KScO2 (space group P63/mmc) | r2SCAN meta-GGA (remark: without LO-TO splitting) | highest-frequency Γ mode without LO–TO splitting: 614 cm⁻¹
Sr2CuSn3 (space group Cm) | BEEF-vdW | electronic density of states near the Fermi level (within about 0.2 eV): 0.521 states/eV per atom
AgAl2Te3I (space group Cm) | DFT-LDA | CBM effective mass: 0.17 m_0
intermetallic HfCo2Ag (space group P4/mmm, No. 123) | BLYP | heat of formation: 0.0 eV atom⁻¹
tetragonal SrCuO2 | PBEsol+D4 | average volume per atom: 13 Å³ per atom
ZrTiAl6 (space group P-6m2) | r2SCAN+D3(BJ) | electronic density of states near the Fermi level (within about 0.2 eV): 0.550 states/eV per atom
intermetallic V5In (space group Cmmm, No. 65) | r2SCAN+SOC | average volume per atom: 14 Å³ per atom
ordered AlP0.4As0.6 (space group I-4m2, No. 119) | MACE-MPA-0 (machine-learned potential) | Hill-averaged shear modulus GH: 38.49 GPa | VRH Young's modulus: 100.9 GPa | elastic modulus C11: 149.5 GPa | elastic modulus C12: 45.35 GPa | elastic modulus C13: 73.33 GPa | elastic modulus C33: 116.5 GPa
ordered Mg0.25Cd0.25Zn0.5O (space group Pmm2, No. 25) | rVV10 (remark: without LO-TO splitting) | highest-frequency Γ mode without LO–TO splitting: 535 cm⁻¹
Hf4CN3 (space group Pmmm, No. 47) | DFT (PBEsol) | intrinsic resistivity at 300 K: 12 μΩ cm
Sc2ZrZnN (scandium zirconium zinc nitride) (space group P4/mmm, No. 123) | r2SCAN meta-GGA | heat of formation: -1.1 eV atom⁻¹
carbon dioxide (space group R-3c, No. 167), pressurized to 1 GPa | r2SCAN+D3(BJ) (remark: without LO-TO splitting) | highest-frequency Γ mode without LO–TO splitting: 2415 cm⁻¹ [experiment: CO2 (alpha-CO2 (cubic), Pa-3): highest zone-centre phonon = 2344 cm⁻¹ (film, 65 K, infrared transmission spectroscopy)]
intermetallic AgAl3 (space group Pmmn, No. 59) | DFT (PBEsol) | intrinsic resistivity at 300 K: 5 μΩ cm
ordered MgSiP0.5Sb1.5 (space group C2, No. 5) | HSE06 hybrid DFT | average volume per atom: 27 Å³ per atom
ordered SrSe0.25Te0.75 (space group Cmmm, No. 65), constrained to the Ba4SeTe3 lattice | r2SCAN meta-GGA | theoretical bandgap: 2.5 eV
MnP-type nickel germanide | PET-OMAD-S (machine-learned potential) (remark: without LO-TO splitting) | highest-frequency Γ mode without LO–TO splitting: 277 cm⁻¹
YPdRhGe2 (yttrium palladium rhodium germanide) (space group I-4m2, No. 119) | HSE06 hybrid DFT | theoretical bandgap: 0.0 eV
intermetallic Y2AuIn (space group P4/mmm, No. 123) | HSE06 hybrid DFT | electronic density of states near the Fermi level (within about 0.2 eV): 0.417 states/eV per atom
ordered Sn0.4Si0.2Ge0.4 (space group R3m, No. 160), pressurized to 6 GPa | rev-vdW-DF2 | electronic density of states near the Fermi level (within about 0.2 eV): 0.122 states/eV per atom
AgAlP2Se5S (space group P1, No. 1) | rVV10 | average volume per atom: 24 Å³ per atom
CaMoN2 (calcium molybdenum nitride) (space group P63/mmc, No. 194) | HSE06 hybrid DFT | wavenumber of the lowest-lying optical phonon at the Brillouin zone centre (negative if imaginary): 119.0 cm⁻¹
NaYSeTe (space group I212121), +1.6% biaxial strain in the (001) plane | r2SCAN meta-GGA | strain-induced change in total energy: 2.729 meV atom⁻¹ | mean biaxial stress (tension positive): 0.854 GPa
Mg2CdSe2Te (space group Cmc21, No. 36), -1% uniaxial deformation along [100] | DFT (PBEsol) | ε(0): 9
YAgS2 (space group P-421m) | rev-vdW-DF2 | CBM effective mass: 0.42 m_0